First-principles data

Task: estimate the PBE result for Ca2HfO4 (calcium hafnium oxide) (Pbam, orthorhombic).
Answer: hole effective mass (harmonic mean over directions) 1.513 mₑ

Task: estimate the r²SCAN result for RbCoMnF6 (C2/m).
Answer: magnetic moment 0.33 μB per atom

Q: What does PW91 give for NiCdTi2O6 (nickel cadmium titanium oxide) (R3, rhombohedral) (remark: doubtful: it includes the strain energy of another functional's geometry)?
A: The E_f is -2.25 eV/atom.

Task: estimate the PBEsol result for SnTiCaPbO6 (F-43m, cubic).
Answer: density ρ 6.772 g/cm³, average distance from each atom to its closest neighbor 2.120 Å, a-axis lattice constant 7.937 Å and average Ti-site bond length (6 nearest neighbors) 1.937 Å

Task: estimate the r2SCAN+D4 result for ordered AlSe0.5S0.5 (P-6m2, hexagonal) ((0001) biaxial strain, ε = -1.6%).
Answer: volume 22.9 A^3/atom

Q: What does PBEsol give for AlIn2P2As (P3m1, trigonal) (P = 1.5 GPa)?
A: The calculated E_gap is 0.69 eV.

Task: estimate the PBE result for bcc Co.
Answer: magnetic moment 1.72 μB per atom
When it is measured, the saturation moment per atom is 1.41 μB (bcc).

Q: What does PBEsol give for BaTiSi3O9 (P-6c2) (+1% biaxial strain in the (10-10) plane)?
A: The volume is 13.7 A^3/atom.
In experiments on unstrained BaTiSi3O9 (P-6c2), the volume is 13.31 Å³/atom (diffraction).

Task: estimate the LDA result for ordered Ga0.5Al0.5P (P3m1, trigonal).
Answer: volume 19.9 A^3/atom

Task: estimate the MACE-MPA-0 (machine-learned potential) result for CaCdZn10 (P6/mmm) (+1.2% uniaxial strain along [11-20]).
Answer: E_strained − E_unstrained 0.335 meV/atom and stress along the uniaxial loading direction (positive for tension) 0.495 GPa

Q: What does HSEsol give for cinnabar-type HgSe (P3221)?
A: The calculated E_gap is 1.14 eV.
Measurements on HgSe (F-43m) find a band gap of 0.0 eV (zero-gap material).

Q: What does LDA give for WSSe (P-3m1, trigonal) (uniaxial [11-20] strain of -1%) (remark: doubtful)?
A: The conduction-band effective mass is 0.48 mₑ.

Q: What does PBEsol give for WTiNb2O8 (Pm) (+0.5% uniaxial strain along [001])?
A: The volume is 11.2 A^3/atom.

Q: What does PET-MAD-S 1.6 (machine-learned potential) give for Mg2CdZnSe4 (magnesium cadmium zinc selenide) (Pm, monoclinic) (uniaxial [100] strain of -2%)?
A: The E_strained − E_unstrained is 2.155 meV/atom and the stress along the uniaxial loading direction (positive for tension) is -1.307 GPa.

Q: What does PBE+D3(BJ) give for AlB3N4 (Imm2, orthorhombic) (P = 8 GPa)?
A: The volume is 8.9 A^3/atom.

Q: What does PBE give for a 2D slab of ordered Sn0.5Ge0.5Se2 (biaxial in-plane strain ε = -2.4%)?
A: The electron affinity χ is 5.41 eV.

Task: estimate the PET-OMAD-S (machine-learned potential) result for cubic perovskite TiSrO3 (uniaxial [111] strain of +1.6%) (remark: without LO-TO splitting).
Answer: highest phonon wavenumber at q = 0 (without LO–TO splitting) 523 cm^-1
When unstrained TiSrO3 (cubic perovskite, Pm-3m) is measured, the highest zone-centre phonon is 546 cm⁻¹ (earlier experimental reports).

Q: What does vdW-DF-cx give for TiSiO4 (Pmma, orthorhombic) ((001) biaxial strain, ε = +1.5%)?
A: The volume is 20.9 A^3/atom.

Task: estimate the HSE06@PBE result for SnSi5C6 (C2) (+1.6% biaxial strain in the (100) plane).
Answer: calculated E_gap 2.31 eV

Q: What does PBE+D3(BJ) give for SnO (tin oxide) (Pmn21, orthorhombic) (uniaxial [001] strain of -2%)?
A: The hole effective mass (harmonic mean over directions) is 0.894 mₑ.

Q: What does PBEsol give for Li2PNO2 (Cmc21) (+3% biaxial strain in the (010) plane, other dimensions held) (remark: without LO-TO splitting)?
A: The highest phonon wavenumber at q = 0 (without LO–TO splitting) is 1056 cm^-1.

Task: estimate the PET-OMat-S (machine-learned potential) result for PtAs2 (C2/c) (on the lattice of NiAs2).
Answer: lowest zone-centre optic mode frequency (negative when imaginary) 51.30 cm^-1

Task: estimate the PBE result for TiWN (P3m1) (+3% uniaxial strain along [0001], other dimensions held).
Answer: average distance from each atom to its closest neighbor 2.113 Å, d_min(Ti–first shell) 2.096 Å and d_max from Ti to its first coordination shell 2.096 Å

Task: estimate the PBEsol result for ScInAl2N4 (I-42m).
Answer: volume 12.5 A^3/atom

Q: What does LDA (VWN) give for zinc-blende AlAs (F-43m, cubic) (strained +6.75% in shear between [110] and [001])?
A: The calculated E_gap is 0.96 eV.
When unstrained AlAs (F-43m) is measured, the band gap is 2.16 eV.

Task: estimate the rSCAN result for a 2D slab of Ge2MoCrTe6.
Answer: highest spin moment of any atom 3.072 μB

Task: estimate the PET-MAD-S 1.6 (machine-learned potential) result for TiPtSi (titanium platinum silicide) (Pnma, orthorhombic) ((010) biaxial strain, ε = -2%).
Answer: E_strained − E_unstrained 11.69 meV/atom and avg. in-plane stress (+ = tension) -6.773 GPa

Q: What does LAK give for ordered InP0.5As0.5 (R3m, rhombohedral) (uniaxial [11-20] strain of +3%)?
A: The E_strained − E_unstrained is 6.359 meV/atom and the stress along the uniaxial loading direction (positive for tension) is 2.383 GPa.

Q: What does PBE give for GeSiO4 (Cc)?
A: The calculated smallest direct gap is 4.166 eV.

Q: What does PET-OMat-S (machine-learned potential) give for the Fe-Ir-Pt-Ni compound Fe2IrPt3Ni2 (Pmmm, orthorhombic)?
A: The G_VRH is 97.94 GPa, the Young's modulus (Voigt–Reuss–Hill average) is 238.2 GPa, the ν_VRH is 0.216, the longitudinal wave speed cL in a polycrystal is 4.186 km/s, the polycrystalline shear wave velocity is 2.519 km/s and the elastic-constant Debye temperature TD is 348.0 K.

Q: What does r²SCAN give for cubic VC (remark: without LO-TO splitting)?
A: The highest phonon wavenumber at q = 0 (without LO–TO splitting) is 535 cm^-1.

Q: What does PET-MAD-S 1.6 (machine-learned potential) give for Mg2Cu5 (I4/mmm)?
A: The bulk modulus is 87 GPa.